According to DFT-r2SCAN, CoNiSi2 [P21/m, No. 11] has a volume of 11.1 Å³ per atom.
At the SCAN level, 4H-Ag [P63/mmc, No. 194] (+2% uniaxial strain along [11-20]) shows a density of states within about 0.2 eV of the Fermi level of 0.262 states/eV per atom, a mean Fermi velocity of 14.30 10⁵ m/s, an energy relative to the unstrained cell of 0.945 meV/atom and a uniaxial stress, positive in tension of 1.470 GPa.
At the DFT-PBEsol level, cubic perovskite SrTaO3 [Pm-3m] (+4.5% biaxial strain in the (110) plane) shows a volume of 13.6 Å³ per atom.
At the DFT-PBEsol level, CsHF2 [P63/mmc] (remark: doubtful) shows a hole mass (harmonic mean over directions) of 4.227 m_e.
According to MN15-L, Hf4FeGa [P4/mcc, No. 124] has a computed band gap of 0.00 eV.
According to rev-vdW-DF2, Ti3NbC2N2 [R3m] (-4.5% uniaxial strain along [11-20]) has a density of states within about 0.2 eV of the Fermi level of 0.372 states/eV per atom.
According to PBEsol+DMFT, Fe5GaPb2 [I4/mmm, No. 139] has a largest lasting moment of a d shell in the paramagnet of 2.229 μB and a largest instantaneous moment of a d shell of 2.534 μB.
According to DFT-r2SCAN, Ag7Ni [C2/m] has a mean distance from the Ni site to its 12 nearest neighbours of 2.780 Å.
According to vdW-DF3-opt1, WNiRu3 [Cm, No. 8] has a density of states within about 0.2 eV of the Fermi level of 0.831 states/eV per atom.
Experiment gives CsH (Fm-3m) a band gap of 4.4 eV (at zero pressure). At the GW (G₀W₀@PBE) level, CsH [Pm-3m] (+3% biaxial strain in the (111) plane, other dimensions held) shows a computed band gap of 4.45 eV.
When CaTiO3 (Pnma) is measured, the formation enthalpy is -1661 kJ/mol (298 K, Kubaschewski's thermochemical tables). According to DFT-PBEsol, CaTiO3 [P4/mbm, No. 127] has a formation energy of -3.26 eV per atom.
According to vdW-DF3-opt1, YZnIn [P-6m2, No. 187] (remark: doubtful: it includes the strain energy of another functional's geometry) has an energy relative to the C2/m structure of -1.48 meV/atom.
According to PBEsol+D3(BJ), KInSe2 [R-3m] (remark: doubtful: it includes the strain energy of another functional's geometry) has a formation energy of -0.87 eV per atom.
At the SCAN+rVV10 level, CaLaAuCd [F-43m] (on the lattice of CaLaAuZn) shows a density of states within about 0.2 eV of the Fermi level of 0.608 states/eV per atom and a mean Fermi velocity of 4.876 10⁵ m/s.
According to DFT (LDA), Pb2NiO3F [P4/nmm, No. 129] has a magnetic moment of 0.00 μB per atom.
In the lab, TmMn2Ge2 (I4/mmm) shows an ordered moment of 6.63 μB (polycrystal, for Tm, 2 K, neutron powder diffraction). At the DFT-PBEsol level, TmMn2Ge2 [I4/mmm, No. 139] shows a density of states within about 0.2 eV of the Fermi level of 2.440 states/eV per atom, a spin polarisation near the Fermi level of -80.67 % and a largest spin moment on one atom of 2.030 μB.
Experiment gives CdTe (zincblende, F-43m) a hole mass of 0.63 m_e (300 K). According to GLLB-SC, wurtzite CdTe [P63mc, No. 186] has a hole mass (harmonic mean over directions) of 0.244 m_e.
At the r2SCAN-L level, SrOsF6 [R-3, No. 148] shows a largest spin moment on one atom of 1.567 μB.
At the DFT-HSE06 level, NbV4Ir [F-43m, No. 216] (remark: doubtful: it includes the strain energy of another functional's geometry) shows a formation energy of -0.18 eV per atom.
According to MS2, Rh3NiAl4 [P4/mmm, No. 123] has a formation energy of -1.00 eV per atom.
According to rMS-RPBEl, Pt5NiPdSi2 [I-4m2] has a density of states within about 0.2 eV of the Fermi level of 0.673 states/eV per atom.
According to GAM, Fe5CoPt6 [Immm, No. 71] (remark: doubtful: it includes the strain energy of another functional's geometry) has a formation energy of -0.23 eV per atom.
At the SevenNet-l3i5 (machine-learned potential) level, FeCoPd2 [Pmmm, No. 47] shows a shear modulus (Hill average) of 88.15 GPa, a Young's modulus (Hill average) of 228.3 GPa, a Poisson's ratio (Hill average) of 0.295, a longitudinal speed of sound in a polycrystal of 5.467 km/s, a transverse speed of sound in a polycrystal of 2.949 km/s and an elastic Debye temperature of 412.4 K.
According to rVV10, FeNb2Se6 [C2/m, No. 12] has a formation energy of -0.58 eV per atom.